ScFe₄Al₈ (#139) by HSE06 hybrid DFT => N(E) within ~0.4 eV of EF 0.335 states/eV per atom, spin polarization P close to the Fermi level -27.18 %, max. atomic spin moment ms 2.564 μB [measured: ordered moment 1.19 μB (single crystal, for Fe, 8 K, single-crystal neutron diffraction)]
SrIn₂SnO₆, slab cut parallel to the (11-20) plane, around 11 Å in thickness, indices relative to the ordered structure's axes, outermost O exchanged for Se by r2SCAN meta-GGA => ionization potential (IP) 6.53 eV
Mg₄Si₄SeO₁₁ (#1), dopant pair: middle by LAK (remark: doubtful: it includes the strain energy of another functional's geometry) => defect pairing energy (negative when pairing is favourable) -4.713 eV
SrTeO3 (P21/c), Ga substituting for Te, 1 in 8 by r²SCAN+rVV10 => net spin magnetic moment per cell 1 μB, max. atomic spin moment ms 0.223 μB
(001)-oriented MnNiGe surface (#62), 14.0 Å thin film by HSE06 hybrid DFT => vacuum work function 4.43 eV
Au₂AgTe₄ (#15), neutral silver vacancy (VAg), simulation box of 28 atoms by HSE06 hybrid DFT => N(E) within ~0.4 eV of EF 0.381 states/eV per atom
(010)-oriented Ba₃In₂Bi₄ surface (#12), 7.4 Å thin film by DFT (PBEsol) => electron affinity (EA) 3.18 eV
(100)-oriented Co₂NiAl surface (#119), 5.4 Å thin film by DFT (PBEsol) => N(E) within ~0.2 eV of EF 1.262 states/eV per atom, spin polarization P close to the Fermi level -66.66 %, max. atomic spin moment ms 1.723 μB
Hf₄SeS (#187) by DFT-LDA => N(E) within ~0.4 eV of EF 0.485 states/eV per atom
B₄P₂AsSb (#25), gallium substitutional on boron (GaB) (next to 2 P and 2 Sb), substitution level 1/16 by r2SCAN meta-GGA => ΔE_sub 1.22 eV
(311)-oriented MoO₂ surface (#225), 8.9 Å thin film by HISS => total magnetic moment per atom 0.67 Bohr magnetons per atom
La₉Ga₄ (#87) by BEEF-vdW => N(E) within ~0.4 eV of EF 1.134 states/eV per atom
BaSc4Al5 (P4/mmm) by HSE06 hybrid DFT (remark: doubtful: it includes the strain energy of another functional's geometry) => formation energy from the elements -0.39 eV/atom
VGe₂ (#180) by DFT (PBEsol) => formation energy from the elements -0.27 eV/atom
Cu2CoIrS4 (Pm) by DFT (PBEsol) => formation energy from the elements -0.32 eV/atom
Mg₂Sn₂GeO₈ (#12), antimony substitutional on tin (SbSn), substitution level 1/4 by r2SCAN meta-GGA => calculated largest gap near EF 2.250 eV, calculated energy gap between occupied and unoccupied states 0.000 eV